Simulation summary

When GaSc2BN4 (No. 6) is calculated with PBEsol, the volume is 10.3 Å³/atom.
Experimentally, unstrained BaVSe3 (P63/mmc) has a volume of 24.87 Å³/atom (diffraction). When hexagonal BaVSe3 (P63/mmc) (-1% biaxial strain in the (0001) plane) is calculated with PET-OMat-S (machine-learned potential), the volume is 25.3 Å³/atom.
When Ge4Si5C5 (No. 8) is calculated with PBE, the volume is 13.9 Å³/atom.
When Ti3Mo2Cu5 (No. 156) (under 15 GPa pressure) is calculated with PBEsol, the volume is 12.7 Å³/atom.
We ran MACE-MPA-0 (machine-learned potential) on ordered Ge2.5Si1.5C (No. 160) and found that its volume is 17.7 Å³/atom.
We ran LDA on Li2N2S3O3 (No. 5) (+2% axial strain in the [100] direction) and found that its volume is 12.7 Å³/atom.
We ran PET-OMat-S (machine-learned potential) on NbVO5 (No. 31) (-3% axial strain in the [010] direction) and found that its volume is 13.5 Å³/atom.
We ran PBE on TiTa2W3 (No. 10) and found that its volume is 16.8 Å³/atom.